First-principles data

monoclinic TlHgVO5 (space group C2/c) / r²SCAN + spin-orbit coupling / energy separation of the spin-split valence bands 0.00 meV / valence-band spin-splitting constant 0.00 eV Å / spin-splitting energy ΔE (CB) 0.00 meV / conduction band spin splitting parameter αc 0.00 eV Å
orthorhombic Co4Pt (space group Imma) / r2SCAN meta-GGA / Co-projected spin moment magnitude from a calculation with spin-orbit coupling 2.04 μ_B / Pt-projected spin moment magnitude from a calculation with spin-orbit coupling 0.34 μ_B / net μ_spin (SOC) 7.95 μB per formula unit
cubic ScTaRu2 (space group Fm-3m) / r2SCAN meta-GGA / average QTAIM charge of Sc 1.55 e / average QTAIM charge of Ta 1.14 e / average QTAIM charge of Ru -1.34 e
hexagonal BaPt6B2 (space group P6/mmm) / r2SCAN meta-GGA / reflection dip wavelength λ_dip 620 nm / minimum reflectance of the dip 44 %
RbTi2(PO4)3 (space group R-3c) / r2SCAN meta-GGA / elastic shear modulus 62.2 GPa / Young's modulus of elasticity 160 GPa / Poisson's ratio (μ) 0.29 / ρ_calc 3.26 g/cm³ / B 124 GPa / universal anisotropy factor AU 0.58 [experiment: bulk modulus = 104 GPa (R-3c, single crystal, high-pressure single-crystal XRD)]
orthorhombic Zr4N (space group Cmce) / r2SCAN meta-GGA / elastic shear modulus 63.6 GPa / Young's modulus of elasticity 162 GPa / Poisson's ratio (μ) 0.27 / ρ_calc 6.44 g/cm³ / B 117 GPa / universal anisotropy factor AU 0.48
rhombohedral (CS2)(S12) (space group R-3m) / r²SCAN+rVV10 / avg. Bader vol. (C) 17.0 Å3 / avg. Bader vol. (S) 26.0 Å3
tetragonal La2Pd3AuGa4 (space group P-4m2) / r2SCAN meta-GGA / Fermi-level DOS projected onto La 5d orbitals (per eV per La atom) 0.99 / Fermi-level DOS projected onto La 4f orbitals (per eV per La atom) 0.096 / Fermi-level DOS projected onto Pd 4d orbitals (per eV per Pd atom) 0.24 / Fermi-level DOS projected onto Au 5d orbitals (per eV per Au atom) 0.13 / Fermi-level DOS projected onto Ga 4s orbitals (per eV per Ga atom) 0.050 / Fermi-level DOS projected onto Ga 4p orbitals (per eV per Ga atom) 0.66
BaRu3Sn6 (space group Cmcm) / r2SCAN meta-GGA / D(EF) with spin-orbit interaction 0.42 per eV per atom
Hf2AuC (space group Cmcm) / r2SCAN meta-GGA / average volume per atom 16.0 Å3/atom
ScZrFeSi2 (space group C2/m) / r2SCAN meta-GGA (remark: metallic, and in good metals electrons carry most of the heat) / bulk/shear modulus ratio 1.43 / compressional wave velocity 6.97 km/s / transverse elastic wave velocity vt 4.20 km/s / Debye sound velocity vD 4.64 km/s / Debye temperature θD 545 K / minimum phonon thermal conductivity 1.3 W/(m K)
tetragonal LuLF (space group I41/a) / r2SCAN meta-GGA / average QTAIM charge of Li 0.92 e / average QTAIM charge of Lu 2.38 e / average QTAIM charge of F -0.82 e
rhombohedral Co3Se8 (space group R-3) / HSE06 hybrid DFT / computed E_gap 0.00 eV
orthorhombic NbNi2Ir (space group Pmmn) / r2SCAN meta-GGA / interband imaginary permittivity ε″ at 0.5 eV 82 / interband imaginary permittivity ε″ at 0.75 eV 58 / interband imaginary permittivity ε″ at 1 eV 48 / interband imaginary permittivity ε″ at 1.25 eV 48 / interband imaginary permittivity ε″ at 1.5 eV 45 / interband imaginary permittivity ε″ at 2 eV 34
Ta2Mo2O11 (space group R-3m) / r²SCAN+rVV10 shifted to the HSE06 gap / absorption threshold for vertical transitions at α = 1 μm⁻¹ 4.40 eV / computed optical absorption onset relative to Eg 0.34 eV / absorption threshold for vertical transitions at α = 10 μm⁻¹ 4.80 eV / optical absorption coefficient for vertical transitions at a wavelength of 589 nm 0.00 per μm / ideal solar cell efficiency for a 0.5 μm thick absorber with direct absorption only 0.0 %
tetragonal SrAl2Cm2O7 (space group I4/mmm) / r2SCAN meta-GGA / E_f -3.43 eV per atom
LiCl (space group P63mc) / r2SCAN meta-GGA / r2SCAN Eg w/o SOC 6.68 eV [experiment: LiCl (Fm-3m): band gap = 9.4 eV]
orthorhombic Co5Ga (space group Cmmm) / r2SCAN meta-GGA / net magnetic moment μ 1.51 μB/atom
tetragonal MnFe2Pd9 (space group P4/mmm) / r2SCAN meta-GGA / average volume per atom 14.5 Å3/atom
orthorhombic BaAu3Ga2 (space group Cmcm) / r2SCAN meta-GGA / energy width ΔE of the hyperbolic window 0.00 eV / absorptive part ε2 of the interband dielectric function averaged from 800 to 2500 nm 37
Cu2ScInO4 (space group P-3m1) / r2SCAN meta-GGA / absolute value of the nuclear quadrupole coupling constant of scandium 22.6 MHz / highest nuclear quadrupole resonance frequency of scandium 4.84 MHz / EFG tensor eigenvalue Vzz for In 6.60 ×10²¹ V/m² / indium electric field gradient (EFG) asymmetry parameter 0.00 / absolute value of the nuclear quadrupole coupling constant of indium 123 MHz / highest nuclear quadrupole resonance frequency of indium 20.5 MHz
tetragonal SrAuZn2Ge (space group I4mm) / r2SCAN meta-GGA / free-carrier plasma energy without interband screening 5.42 eV / smallest principal value of unscreened ħω_p 4.88 eV / lowest-energy plasmon 12.42 eV / opaque-surface solar absorptance α_sol 44 % / visible transmittance T_vis at a film thickness of 10 nm 22 % / energy width ΔE of the hyperbolic window 0.00 eV
orthorhombic V3Pd13 (space group Amm2) / r2SCAN meta-GGA / distance between the nearest vanadium and palladium atoms 2.63 Å / dNN(Pd–Pd) 2.66 Å
orthorhombic CrAu5 (space group Amm2) / r2SCAN meta-GGA / ρλ figure of merit along the worst transport axis 17.1 ×10⁻¹⁶ Ω m²
orthorhombic BaVOF4 (space group Pca21) / r²SCAN+U / conduction-band effective mass 5.50 m0
LiNpF6 (space group C2/m) / r²SCAN+U / Np magnetic moment 1.78 μ_B
orthorhombic NiZn5 (space group Amm2) / r2SCAN meta-GGA / interband imaginary permittivity ε″ at 3 eV 20 / interband imaginary permittivity ε″ at 5 eV 5.2
hexagonal Y2ScAl6 (space group P6/mmm) / r2SCAN meta-GGA / average QTAIM charge of Y 1.39 e / average QTAIM charge of Sc 1.40 e / average QTAIM charge of Al -0.70 e
VPd2Au (space group Cmcm) / r2SCAN meta-GGA / V-projected spin moment magnitude from a calculation with spin-orbit coupling 2.04 μ_B
A15 Ti3Au / r2SCAN meta-GGA / L* 84 / a* coordinate in CIELAB color space 1 / b* (CIELAB color) 12 / CIE 1976 a,b chroma 12
Na2HfTe2S (space group C2/m) / r²SCAN+rVV10 / E_above_hull 27 meV/atom / cohesive energy (E_coh) 4.12 eV per atom / ρ_calc 5.38 g/cm³ / E_form (SOC) -1.271 eV per atom
monoclinic KFeCrS3 (space group P21/m) / HSE06 hybrid DFT / computed energy gap for one spin direction 2.89 eV